{"compound": "GaAl2N3", "space_group": "Imm2, no. 44", "system": "-0.75% uniaxial strain along [001]", "method": "HSE06+BSE", "refractive index at 589 nm with excitons": 2.325, "experiment": "GaAl2N3 (alloy, P63mc): refractive index = 2.174 (film, in the basal plane, prism coupling at 632.8 nm)"}
{"compound": "Ni2In3", "space_group": "P-3m1", "system": "+2% biaxial strain in the (11-20) plane", "method": "PBEsol", "volume [Å³/atom]": 17.7, "experiment": "unstrained Ni2In3 (P-3m1): volume = 17.65 Å³/atom (diffraction)"}
{"compound": "HgZnSSe", "space_group": "P3m1, no. 156", "system": "+3% biaxial strain in the (0001) plane", "method": "HSE06", "computed band gap [eV]": 0.87}
{"compound": "Al2Y", "space_group": "I4/mmm, no. 139", "method": "optB88-vdW", "volume [Å³/atom]": 21.3}